## SrRuO3 in No. 140, +1.6% (001) biaxial strain
DFT-PBEsol results
average volume per atom: 12.1 Å³/atom
measured: unstrained SrRuO3 (Pnma): volume 12.08 Å³/atom (diffraction)

## Pd3In3Sn2 in No. 160
DFT-PBE results
a: 4.541 Å
c: 30.57 Å
crystal density: 8.225 g/cm³
mean NN distance: 2.819 Å
smallest first-neighbour distance of indium: 2.755 Å
maximum first-shell In–neighbour separation r_max: 3.758 Å

## InBNSb in No. 156, -0.75% (11-20) biaxial strain
PET-MAD-S 1.6 (machine-learned potential) results
strain energy per atom: 1.352 meV per atom
average in-plane stress (tensile positive): -1.641 GPa

## YGaN2 in No. 156, +1.2% (0001) biaxial strain
DFT-PBEsol results
a: 3.562 Å
c: 5.370 Å
crystal density: 5.252 g/cm³
mean NN distance: 2.025 Å
smallest first-neighbour distance of yttrium: 2.162 Å
maximum first-shell Y–neighbour separation r_max: 2.313 Å

## K2ClBr in R-3m, -3% biaxial strain in the (0001) plane, other dimensions held
DFT-PBEsol results
remark: without LO-TO splitting
highest Γ-point phonon frequency: 157 cm⁻¹

## ordered Sn0.5Ge0.5Se in No. 31, Pm ordered phase, 100% dissimilar pairs
PET-OMat-S (machine-learned potential) results
remark: doubtful: it includes the strain energy of another functional's geometry
energy relative to the Pmc21 ordering: 3.225 meV per atom

## hcp Ta in No. 194
MACE-MPA-0 (machine-learned potential) results
total-energy difference E − E_P42/mnm: 239.3 meV per atom

## spinel Co3O4
DFT-HSE06 results
remark: doubtful: the step to a band edge, which was taken from another method's bands, may not hold here
calculated Eg^dir: 3.051 eV